Simulation summary

In experiments on SnTe (Fm-3m) at ambient pressure, the volume is 31.55 Å³/atom (diffraction).
Task: estimate the PW91 result for rock salt SnTe (at 1 GPa).
Answer: V/N 32 Å3/atom

Task: estimate the LDA result for SnSiO4 (C2, #5).
Answer: V/N 17 Å3/atom

Q: What does r2SCAN give for HfTa3C4 (Pm-3m)?
A: The isotropic Poisson ratio (VRH) is 0.200, the polycrystalline longitudinal elastic wave velocity vl is 6.726 km/s, the transverse sound velocity vt of the polycrystalline aggregate is 4.120 km/s and the elastic Debye temperature θD is 601.8 K.

Q: What does PBE give for SnGe (I-4m2, #119) (+2.4% uniaxial strain along [110]) (remark: doubtful)?
A: The E_strain is 4.139 meV/atom.